DFT results

PBE0 predicts that ordered Sb2S0.5Te2.5 (space group Pm) has a calculated bandgap of 0.91 eV.

HSE06@PBE predicts that CdGa2O4 (cadmium gallium oxide) (space group Cc) has a calculated bandgap of 2.71 eV. In the lab, CdGa2O4 (Fd-3m) shows a band gap of 3.5 eV (powder, diffuse reflectance).

PBE0@PBE predicts that Cd3Ga2SnO8 (space group Cm) has a calculated bandgap of 2.54 eV.

DFT (PBE) predicts that Zn3SSe2 (space group Imm2) has a calculated bandgap of 1.35 eV.

DFT (PBEsol) predicts that YGaAl2O6 (space group Cm) has a calculated bandgap of 3.16 eV.

DFT (PBEsol) gives TaNbO5 (space group P2/m) (-1.5% biaxial strain in the (001) plane) a calculated bandgap of 1.91 eV.

PBEsol+SOC gives InAlSb2 (space group Cm) (-1% biaxial strain in the (100) plane) a calculated bandgap of 0.00 eV.

LDA (VWN) gives ordered Cd0.5Zn0.5 (space group Fd-3m) a calculated bandgap of 0.00 eV.

PBE0 predicts that 2H-Ge (-2.4% biaxial strain parallel to (10-10), zero out-of-plane strain) (remark: doubtful: the step to a band edge, which was taken from another method's bands, may not hold here) has a calculated bandgap of 0.00 eV.

HSE06@PBE gives willemite-II Si3N4 a calculated bandgap of 5.52 eV. In the lab, Si3N4 (amorphous) shows a band gap of 5.0 eV (approximate value).

GW (G₀W₀@PBE) predicts that wurtzite AlN (lattice fixed to that of GaN) has a calculated bandgap of 5.06 eV. As measured, unstrained AlN (2H, P63mc) has a band gap of 6.2 eV (300 K).

HSE06 hybrid DFT gives ordered AlP0.5Sb0.5 (space group R3m) (biaxially strained by -0.5% in the (10-10) plane) a calculated bandgap of 1.11 eV.

DFT (PBEsol) predicts that Li4RuIrO6 (lithium ruthenium iridium oxide) (space group C2) has a calculated bandgap of 0.00 eV.

GFN1-xTB (tight binding) gives W3MoSSe7 (space group P3m1) a calculated bandgap of 1.03 eV.

r2SCAN meta-GGA gives ordered Si0.5Sn0.5 (space group P63mc) a calculated bandgap of 0.45 eV.

DFT (PBE) gives HfNF (space group F-43m) a calculated bandgap of 3.93 eV.

rev-vdW-DF2 gives Os2P2NCl (space group Pc) (-2.25% strain along [010], no Poisson relaxation) a calculated bandgap of 0.16 eV.

DFT-LDA predicts that TiO2 (titanium oxide) (space group Fd-3m) (under uniaxial strain of -0.8% in the [001] direction) has a calculated bandgap of 3.18 eV. As measured, unstrained TiO2 (phase not stated) has a band gap of 3.2 eV.

HSE06 hybrid DFT predicts that GeSi3O8 (space group C2/m) has a calculated bandgap of 5.57 eV.

HSE06 hybrid DFT predicts that a 2D sheet of Hf3ZrSe4Te4 (+3% in-plane biaxial strain) has a calculated bandgap of 0.74 eV.

HSE03 predicts that Sn2PbSeTe2 (space group P-3m1) has a calculated bandgap of 0.34 eV.

DFT (PBE) gives PtLiGe2 (platinum lithium germanide) (space group Pnnm) a calculated bandgap of 0.00 eV.

PW91 gives In2GaAlO6 (indium gallium aluminum oxide) (space group P-6m2) (+3.6% biaxial strain parallel to (0001), zero out-of-plane strain) a calculated bandgap of 1.35 eV.

DFT (PBE) predicts that the Ag-Mg compound Ag7Mg (space group P-6m2) has a calculated bandgap of 0.00 eV.

DFT (PBEsol) gives ThReB4 (thorium rhenium boride) (space group Cmmm) (biaxially strained by -1% in the (001) plane) a calculated bandgap of 0.00 eV.

DFT (PBE) gives MgHfO3 (magnesium hafnium oxide) (space group I4/mcm) (lattice fixed to that of MgTiO3) a calculated bandgap of 2.52 eV.

DFT (PBE) predicts that defect chalcopyrite ZnGa2Se4 (space group I-4) (+1% biaxial strain in the (001) plane) has a calculated bandgap of 1.37 eV. Measurements on unstrained ZnGa2Se4 (defect chalcopyrite, I-4) find a band gap of 2.2 eV (298 K, approximate).

PBE0@PBE predicts that K5PS4Cl2 (space group Amm2) has a calculated bandgap of 4.67 eV.

DFT (PBEsol) predicts that GaAlO3 (gallium aluminum oxide) (space group R-3) (biaxially strained by +0.8% in the (0001) plane) has a calculated bandgap of 3.54 eV. Measurements on GaAlO3 (alloy, R-3c) find a band gap of 6.45 eV (film, XPS energy-loss onset).

GLLB-SC gives Ge2SbAsTe5 (space group P3m1) (+0.8% biaxial strain in the (0001) plane) a calculated bandgap of 0.34 eV.

r2SCAN meta-GGA predicts that CuZnCl4 (copper zinc chloride) (space group P-4m2) has a calculated bandgap of 0.00 eV.

rev-vdW-DF2 gives a 2D sheet of GeSc2SeTe3 (+0.5% in-plane biaxial strain) (remark: doubtful: the gap is so narrow that the bands may be crossed or inverted) a calculated bandgap of 0.02 eV.